First-principles data

At the LDA level, In substituting for Sn in SnGe (F-43m) (12.5% In) shows a DOS within ~0.4 eV of EF of 0.172 states/eV per atom.
According to rSCAN, CoNi2Si6 (Immm) has a DOS within ~0.4 eV of EF of 0.156 states/eV per atom.
At the LDA level, GeFe2O4 (Fd-3m) shows a DOS within ~0.4 eV of EF of 0.487 states/eV per atom, a near-EF spin polarization of -98.76 % and a largest local magnetic moment (spin contribution) of 3.584 μ_B. Experimentally, it has an ordered moment of 3 μB (for Fe, give or take 0.1, in a non-coplanar order with six propagation vectors, by neutron diffraction, on a single crystal).
At the PBE level, Ga substituting for Li in LiPd7 (Fm-3m) (1 in 4) (remark: doubtful) shows a DOS within ~0.4 eV of EF of 1.129 states/eV per atom.
According to PBEsol, Pt-site Ir in C1b MnPtSn (25% Ir substitution) has a DOS within ~0.4 eV of EF of 0.656 states/eV per atom, a near-EF spin polarization of -18.06 %, a net spin magnetization integrated over the cell of 14.1 μ_B and a largest local magnetic moment (spin contribution) of 3.557 μ_B.
At the PBE level, a neutral missing Ti atom (next to 3 C and 3 N) in Ti4CN3 (R-3m) (32-atom supercell) shows a DOS within ~0.4 eV of EF of 0.327 states/eV per atom.
At the r2SCAN level, Ge-site P in Si4Ge3C (P-43m) (substitution level 1/12) shows a DOS within ~0.4 eV of EF of 0.115 states/eV per atom.
According to PBE, P substituting for C (site 1 of 2) in TaC (P63mc) (1 in 16) has a DOS within ~0.4 eV of EF of 0.451 states/eV per atom.
At the r2SCAN+SOC level, ordered Ta0.2Nb0.8N (P-6m2) shows a DOS within ~0.4 eV of EF of 0.112 states/eV per atom.
At the rev-vdW-DF2 level, PbZrSe3 (Cm) (remark: doubtful: the average over energy may be far from the value at the Fermi level itself, and can even change the other way) shows a DOS within ~0.4 eV of EF of 0.240 states/eV per atom.
At the PBE+D4 level, Zn-site Cd (4-fold site) in LaZn2AlAs (P4/nmm) (25% Cd substitution) shows a DOS within ~0.4 eV of EF of 0.334 states/eV per atom.
At the PBE level, Ag-site Cd in Heusler LiAg2Sn (substitution level 1/16) shows a DOS within ~0.4 eV of EF of 0.251 states/eV per atom.
At the rev-vdW-DF2 level, a neutral missing Si atom (site 4 of 4) in ordered Zr0.5Ti0.5Si2 (Amm2) (30-atom supercell) shows a DOS within ~0.4 eV of EF of 0.305 states/eV per atom.
According to PBE, WRu (Amm2) (remark: doubtful: the average over energy may be far from the value at the Fermi level itself, and can even change the other way) has a DOS within ~0.4 eV of EF of 0.776 states/eV per atom.
According to PBE, In substituting for Ga (next to 4 Ga and 8 Ta) in Ta2Ga3 (P4/m) (1 in 18) has a DOS within ~0.4 eV of EF of 0.467 states/eV per atom.
At the PBEsol level, TiZrNbN3 (Fmm2) shows a DOS within ~0.4 eV of EF of 0.432 states/eV per atom.
According to r2SCAN, a neutral missing Si atom in WGeSi (I4mm) (27-atom supercell) has a DOS within ~0.4 eV of EF of 0.348 states/eV per atom.
At the PBE level, C-site P (next to 1 Si and 3 V) in VSiC2 (P3m1) (12.5% P substitution) shows a DOS within ~0.4 eV of EF of 0.522 states/eV per atom, a near-EF spin polarization of 0.16 %, a net spin magnetization integrated over the cell of 0.510 μ_B and a largest local magnetic moment (spin contribution) of 0.166 μ_B.
At the PBE level, Ta2SiGe (Imm2) shows a DOS within ~0.4 eV of EF of 0.423 states/eV per atom.
At the PBE level, Te-site Se (next to 3 Ag and 1 As) in AgCuAs2Te2 (Pmn2_1) (substitution level 1/8) shows a DOS within ~0.4 eV of EF of 0.234 states/eV per atom.
At the PBE level, a neutral missing Ti atom (site 3 of 3) in Ti3Hf2C2N3 (R3m) (40-atom supercell) shows a DOS within ~0.4 eV of EF of 0.320 states/eV per atom.
According to r2SCAN, HfZr2TiSi4 (Pm) has a DOS within ~0.4 eV of EF of 0.312 states/eV per atom.
According to AM05, Ru3HgC (R-3m) (remark: doubtful) has a DOS within ~0.4 eV of EF of 1.160 states/eV per atom.
At the PBEsol level, Al-site Sn (site 2 of 5) in NbTiAl10 (P312) (substitution level 1/30) shows a DOS within ~0.4 eV of EF of 0.576 states/eV per atom.